Computed values

Within PBE+D4+SOC, beta-indium(II) selenide is found to have a volume per atom of 29 Å³ per atom. the tungsten molybdenum oxide W3MoO12 [P4mm, tetragonal] ((001) biaxial strain, ε = +1.6%) was studied in DFT-PBE, where its volume per atom equals 15 Å³ per atom. Within DFT (LDA), GaAsP2S6 [R3] is found to have a volume per atom of 21 Å³ per atom. TiMoRu3Co3 [P4mm] (at 4 GPa) was studied in PET-MAD-S 1.6 (machine-learned potential), where its volume per atom equals 12 Å³ per atom. Within GFN1-xTB (tight binding), the gallium aluminum nitride Ga5AlN6 [Cm, monoclinic] ((001) biaxial strain, ε = -2.4%) is found to have a volume per atom of 12 Å³ per atom. Within MACE-MPA-0 (machine-learned potential), GaS [I4/mcm] (at 2 GPa) is found to have a volume per atom of 21 Å³ per atom. As measured, GaS (P63/mmc) at ambient pressure has a volume of 21.57 Å³/atom (diffraction). θ-tantalum(III) nitride [P-6m2, hexagonal] ((0001) biaxial strain, ε = +1.5%) was studied in DFT-r2SCAN, where its volume per atom equals 11 Å³ per atom. Measurements on unstrained TaN (P-6m2) find a volume of 10.78 Å³/atom (diffraction). the cobalt tungsten molybdenum oxide Co2WMoO8 [P2, monoclinic] (ε_[100] = -3.6%, uniaxial) was studied in DFT-PBE, where its volume per atom equals 11 Å³ per atom. Within DFT (LDA), NiAs-type chromium monoantimonide (pressure: 5 GPa) is found to have a volume per atom of 18 Å³ per atom. Measurements on CrSb (P63/mmc) at ambient pressure find a volume of 19.88 Å³/atom (diffraction). Within PBE+U, the europium zinc antimonide Eu3Zn3Sb4 [I-43d, cubic] is found to have a volume per atom of 26 Å³ per atom. Within PET-OMat-S (machine-learned potential), the tantalum germanide TaGe [F-43m, cubic] is found to have a volume per atom of 25 Å³ per atom. Within DFT-PBEsol, Ba2ZrTiO6 [P4mm] is found to have a volume per atom of 14 Å³ per atom. the strontium zirconium palladium silicide SrZrPd4Si4 [P4mm, tetragonal] was studied in DFT-PBE, where its volume per atom equals 18 Å³ per atom. In5P3As2 [R3m, rhombohedral] was studied in DFT (LDA), where its volume per atom equals 26 Å³ per atom. Within PET-OMat-S (machine-learned potential), Pb2GeSi5 [Cmm2, orthorhombic] (ε_[001] = +1.6%, uniaxial) is found to have a volume per atom of 26 Å³ per atom. Within DFT-PBEsol, the lithium platinum gallium chloride LiPtGaCl6 [P-31c, trigonal] is found to have a volume per atom of 20 Å³ per atom.